Calculated properties

cubic ZrOSe (P213) by r2SCAN with independent particles and HSE06's gap, at 589 nm => birefringence at 589 nm, if that lies below the direct gap 0.000, refractive index at 589 nm, if that lies below the direct gap 2.94
monoclinic CsS2O3 (C2) by r2SCAN+rVV10 => formation energy -1.49 eV per atom
KY(CO3)F2 (Pm) by BEEF-vdW => formation energy -2.77 eV per atom
MnTe (P63/mmc) by r2SCAN+rVV10, averaged at 300 K => mean hole mass 0.43 mₑ [experiment: MnTe (hexagonal, P63/mmc): hole mass = 0.35 m_e (single crystal, 2.5e+17 carriers per cm³, 100 K, p-type, from thermopower and resistivity)]
monoclinic Na4O(O2) (P2/m) by DD-r2SCANH => calculated band gap 5.21 eV
LiC8 (P-3m1) by r2SCAN+rVV10 => density 2.39 g/cm³, cohesive energy 6.98 eV/atom, states at Fermi level 0.109 per eV per atom
α-molybdenum trioxide (Pnma) by r²SCAN => electronic permittivity 5.06 [experiment: electronic permittivity = 5.31]
2H-tungsten diselenide by r²SCAN => formation energy -0.61 eV per atom [experiment: formation enthalpy = -190.2 kJ/mol, or -0.6571 eV/atom (298.15 K, third-law evaluation of vapour pressures at 1173-1423 K, uncertainty 10 kJ/mol, Knudsen effusion)]
trigonal CaAl2Si2 (P-3m1) by r2SCAN+rVV10 => formation energy -0.36 eV per atom
YCuAs2 (P4/nmm) by r²SCAN => volume 18.7 Å³ per atom [experiment: volume = 18.67 Å³/atom (293 K, diffraction)]
Th2CP (R-3m) by r²SCAN => net magnetic moment 0.00 μB per atom
orthorhombic ZrTa2NbB4 (Pmm2) by r²SCAN => formation energy -0.83 eV per atom
TlScSe2 (R-3m), temperature: 600, bands: hse06, carriers: electrons, doping: 19 by AMSET without the carriers' screening of phonons (r2SCAN's bands fitted to HSE06's, with spin-orbit coupling) => Seebeck coefficient with 10¹⁹ electrons per cm³ at 600 K by AMSET -474 μV/K
Li2ZnSe2 (P3m1) by r²SCAN => density 4.12 g/cm³, energy above competing phases 37 meV/atom, cohesive energy 3.10 eV/atom
YBe2Al3 (P6/mmm) by r²SCAN => formation energy -0.18 eV per atom
tetragonal PdSe (palladium(II) selenide) (P42/m) by r²SCAN => mean screening shift of Pd 3d5/2 0.98 eV